DFT results

compound & space group & case & experiment & theory & remark & volume per atom [Å^3/atom] \\
\hline
HgPb$_{2}$S$_{3}$ & I4/mmm & - & - & DFT (PBEsol) & - & 24.2 \\
PbTh & R-3m & - & PbTh (I41/amd): volume 29.15 Å³/atom (diffraction) & DFT (r2SCAN) & - & 30.4 \\
UNaO$_{3}$ & Pm-3m & - & UNaO3 (Pnma): volume 14.11 Å³/atom (diffraction) & r2SCANh & - & 15.5 \\
Pd$_{3}$AuY$_{2}$ & P4mm & +1.5% [100] uniaxial strain & - & DFT (PBEsol) & - & 19.0 \\
AgCuCo$_{6}$ & Pmm2 & pressurized to 2.5 GPa & - & DFT (PBEsol) & - & 11.2 \\
PbO$_{2}$ & Fm-3m & pressurized to 4.5 GPa & PbO2 (P42/mnm) at ambient pressure: volume 13.88 Å³/atom (diffraction) & DFT (PBEsol) & - & 12.3 \\
Al$_{5}$CuPtAg & P4mm & -0.75% [001] uniaxial strain & - & DFT (r2SCAN) & - & 14.9 \\
Al$_{3}$N$_{2}$P & Cmc2$_{1}$ & - & - & PET-OMAD-S (machine-learned potential) & - & 13.0 \\
BiCd$_{4}$Ag$_{4}$ & I4/mmm & - & - & hybrid DFT (HSE06) & - & 20.7 \\
Co2Pt2CuRu2 & Pm & - & - & DFT (r2SCAN) & - & 13.3 \\
C$_{3}$H$_{20}$N$_{4}$O$_{10}$ & Fmm2 & pressurized to 4 GPa & C3H20N4O10 (Fmm2) at ambient pressure: volume 8.10 Å³/atom (diffraction) & PET-OMat-S+D3(BJ) (machine-learned potential) & - & 7.1 \\
Ag$_{2}$S$_{3}$ & R-3m & pressurized to 2.5 GPa & - & r2SCAN+D4 & - & 17.2 \\
In$_{5}$RhSc & P4/mmm & +0.5% [100] uniaxial strain & - & DFT (r2SCAN) & - & 21.9 \\
POBr3 & Pmn21 & - & POBr3 (Pnma): volume 29.13 Å³/atom (diffraction) & HSE06+D3 & - & 34.9 \\
MgCd7Te8 & I-42m & - & - & PET-OMAD-S (machine-learned potential) & - & 34.1 \\
Al$_{5}$Rh$_{4}$Ti & P4/mmm & - & - & PET-OMat-S (machine-learned potential) & - & 14.1 \\
Zn$_{5}$CdSe$_{4}$Te$_{2}$ & P31m & (0001) biaxial strain, ε = -0.8% & - & PET-MAD-S 1.6+D3(BJ) (machine-learned potential) & - & 24.8 \\
Mg$_{4}$SSe$_{2}$Te & C222 & ordered C222 structure & - & DFT (r2SCAN) & - & 26.9 \\
NaFr$_{3}$BrCl$_{3}$ & Amm2 & - & - & DFT (PBEsol) & - & 39.4 \\
V$_{2}$Lu & P6/mmm & - & - & DFT (r2SCAN) & - & 17.7 \\
MnCoF6 & R-3 & - & - & r2SCAN+rVV10 & - & 11.1 \\
Ta2Co & I4/mcm & +3% uniaxial strain along [110] & unstrained Ta2Co (I4/mcm): volume 15.49 Å³/atom (diffraction) & EAM (force field) & - & 15.9 \\
NiPtGe$_{2}$ & Pm & (100) biaxial strain, ε = +2.4% & - & PET-OMat-S (machine-learned potential) & - & 15.6 \\
Zr$_{2}$O & P-3m1 & - & - & SevenNet-l3i5 (machine-learned potential) & doubtful: it relaxed to a cell whose proportions differ from the given one's by over 8% & 15.8 \\
IrN$_{2}$ & P2$_{1}$/c & +1% [010] uniaxial strain & - & DFT (r2SCAN) & - & 9.3 \\
V$_{2}$CO & P6$_{3}$/mmc & - & - & PET-MAD-S 1.6 (machine-learned potential) & - & 9.1 \\
Al$_{2}$NiAgCo$_{4}$ & Cmmm & - & - & EAM (force field) & - & 13.4 \\
LuCaNaH$_{6}$ & P-6 & (11-20) biaxial strain, ε = +1.6% & - & DFT (PBEsol) & - & 10.8 \\
PtCdLa$_{2}$O$_{6}$ & R-3 & - & - & DFT (r2SCAN) & - & 13.8 \\
Sc$_{6}$AsS$_{4}$ & Cmcm & - & - & DFT (PBEsol) & - & 17.9 \\
Pt3Ag5 & Cmmm & - & - & DFT (r2SCAN) & - & 16.4 \\
CaCoSb2 & P4/nmm & at 6 GPa & - & MACE-MPA-0 (machine-learned potential) & - & 21.4 \\